Calculated properties

SiPb in Pm-3m / PW91 / average volume per atom: 24.1 Å³ per atom
Na2O in Fm-3m, +2.4% uniaxial strain along [111] / r2SCAN / strain energy: 1.710 meV atom⁻¹ / stress along the uniaxial loading direction (positive for tension): 1.618 GPa
monoclinic ordered Si$_{0.5}$Ge$_{0.5}$O$_2$ in P2$_1$, (001) plane strained biaxially by +3% / HSE06 / calculated E$_{gap}$: 6.08 eV
tetragonal TiNbN$_2$ in P4/mmm, at the lattice parameters of HfTiN$_2$ / PBEsol / B$_0$: 253 GPa
2H-SiC in P6$_3$mc, (0001) plane strained biaxially by +1.5% / r2SCAN / average volume per atom: 10.7 Å³ per atom [lab value: unstrained SiC (P63mc): volume = 10.34 Å³/atom (diffraction)]
tetragonal PtFe$_2$Ru in P4/mmm, +0.8% axial strain in the [110] direction / PBEsol / mean strain normal to the load axis: -0.200 %
orthorhombic Ni$_4$CeSi in Cmmm, (001) plane strained biaxially by -0.75% / SevenNet-l3i5 (machine-learned potential) / strain energy: 1.143 meV atom⁻¹ / mean in-plane stress (negative in compression): -1.785 GPa
monoclinic NiCoSi$_2$ in P2$_1$, -3.6% axial strain in the [100] direction / r2SCAN / density of states within about 0.2 eV of the Fermi energy: 0.363 states/eV per atom
HfZr2SiO8 in C222 / PBEsol / ΔE$_f$: -3.21 eV atom⁻¹
defect chalcopyrite Ga$_2$CdTe$_4$ / LDA / average volume per atom: 30.1 Å³ per atom [lab value: volume = 31.32 Å³/atom (diffraction)]
rock-salt TiC in Fm$\bar{3}$m, +2% axial strain in the [001] direction / PBE (remark: without LO-TO splitting) / highest optical phonon frequency at Γ: 521 cm⁻¹
PbMgSe2 in P3m1 / LDA / calculated E$_{gap}$: 0.77 eV
orthorhombic Ag$_2$SO$_4$ in Fddd, -3% (100) biaxial strain, out-of-plane dimension fixed / r2SCAN / calculated E$_{gap}$: 1.73 eV [lab value: Ag2SO4 (Fddd): optical gap = 3.86 eV (at room temperature, by diffuse reflectance, on a polycrystalline sample)]
AgZn2GaO4 in P2/m, at 6 GPa / PBE+D3 / average volume per atom: 11.0 Å³ per atom
trigonal CrHfCN in P3m1, at the lattice parameters of HfMoCN / PW91 (remark: doubtful) / calculated E$_{gap}$: 0.00 eV
trigonal MnNa$_2$N$_2$ in P$\bar{3}$m1 / HSE06 / maximum spin magnetic moment on a single atom: 2.885 μ_B